Simulation summary

beta-CaB$_{2}$H$_{8}$ (P4$_{2}$/m) by HSE => calculated largest spacing between adjacent energy levels near the Fermi level 6.577 eV, calculated energy of the lowest unoccupied state relative to the highest occupied state 6.577 eV
Be$_{2}$SeTe (P$\bar{4}$m2), neutral O at an interstitial site ($\mathrm{O_{i}}$), 32-atom supercell by MS1 => calculated largest spacing between adjacent energy levels near the Fermi level 1.798 eV, calculated energy of the lowest unoccupied state relative to the highest occupied state 1.798 eV
InSb3S6 (Cmc21) by rVV10 => calculated largest spacing between adjacent energy levels near the Fermi level 1.241 eV, calculated energy of the lowest unoccupied state relative to the highest occupied state 1.241 eV
hafnium trisulfide (P2$_{1}$/m), Mo replacing Hf ($\mathrm{Mo_{Hf}}$), 1 of 8 replaced by HSE => calculated largest spacing between adjacent energy levels near the Fermi level 1.347 eV, calculated energy of the lowest unoccupied state relative to the highest occupied state 1.347 eV [measured: undoped HfS3 (P21/m): band gap = 1.95 eV]
Zn$_{6}$S$_{5}$Se (C2), neutral native Se interstitial ($\mathrm{Se_{i}}$), 36-atom supercell by LDA => calculated largest spacing between adjacent energy levels near the Fermi level 1.224 eV, calculated energy of the lowest unoccupied state relative to the highest occupied state 1.224 eV
MgZn$_{4}$O$_{5}$ (R3m) by r²SCAN => calculated largest spacing between adjacent energy levels near the Fermi level 1.442 eV, calculated energy of the lowest unoccupied state relative to the highest occupied state 1.442 eV [measured: Zn0.8Mg0.2O (alloy, wurtzite, P63mc): optical gap = 3.75 eV (film, 300 K, nominal composition, Mg fraction 0.1725 by EDX, Tauc plot of absorption)]
NaScBi$_{2}$O$_{6}$ (R3), Te replacing Bi ($\mathrm{Te_{Bi}}$) (site 1 of 2), dopant: Te, 25% by HSE (remark: doubtful) => calculated largest spacing between adjacent energy levels near the Fermi level 1.663 eV, calculated energy of the lowest unoccupied state relative to the highest occupied state 0.860 eV, total spin moment m$_{s}$ of the cell 1 μ_B, largest on-site spin moment 0.188 μ_B
Cs2LaLuS4 (P-3m1), Sr substituting for La, 1 in 4 by DD-r2SCANH (remark: doubtful: the k-mesh, or the interpolation on it, may be too coarse) => calculated largest spacing between adjacent energy levels near the Fermi level 3.370 eV